First-principles data

With r²SCAN, we obtain for a N interstitial in Hf₅ZrN₅ (C2/m) a N–host binding energy for a single guest atom of 3.49 eV, a lattice volume expansion due to a single nitrogen interstitial of 0.1 Å3 and a change in total magnetic moment of the cell on adding one N atom of 0.00 μB. Calculations on Zr2Zn3Ga (Fmmm) with RPBE yield a ΔE_C (RPBE) of 1.46 eV. With r²SCAN, we obtain for the (11-1) surface of Ba8W7N24Te (P1) (remark: may be polar) a surface energy of 0.78 J m-2. Calculations on VB₂O₄ (C2/c) (pH: 7) with a Pourbaix diagram (r²SCAN, with tabulated energies of ions and oxides) yield a ΔG_pbx (pH 7, 1.23 V) of 0.62 eV atom⁻¹, an atomic fraction lost to dissolution or gas evolution at pH 7 and 1.23 V (excluding O and H) of 100 % and a volume ratio of oxygen-containing solid products to the parent phase at pH 7 and 1.23 V of 0.0. With r²SCAN+rVV10, we obtain for RbLiPbF6 (P-31c) a modulus of rigidity (G) of 12 GPa and a tensile modulus of 31 GPa. Calculations on BiCuS (Pnma) with r²SCAN+rVV10 yield a formation enthalpy of -0.16 eV atom⁻¹. Calculations on NiPt2Zn (Cmmm) with r²SCAN (remark: the magnetic order is undecided) yield a net magnetic moment μ of 0.28 Bohr magnetons per atom. With r²SCAN, we obtain for Hf₄Bi₃Te (P-6m2) a modulus of rigidity (G) of 35 GPa and a tensile modulus of 92 GPa. With r²SCAN, without spin-orbit coupling, over all directions, we obtain for Cu₄Mo₅O₁₇ (P-1) an effective mass of electrons of 4.67 m₀. With r²SCAN0, we obtain for Zn₈GaTi₇F₄₈ (R-3) (remark: the magnetic order is undecided) a largest atomic magnetic moment of 0.14 μB and a μ_0M_s of 0.01 T. With r²SCAN+rVV10, we obtain for Mg3MoO6 (R-3) a ρ of 4.10 g/cm3, a ΔE vs. competing phases of 63 meV per atom and a crystal binding energy relative to isolated atoms of 5.52 eV atom⁻¹. With r²SCAN, we obtain for ScPd₆Bi (P4/mmm) a net magnetic moment μ of 0.00 Bohr magnetons per atom.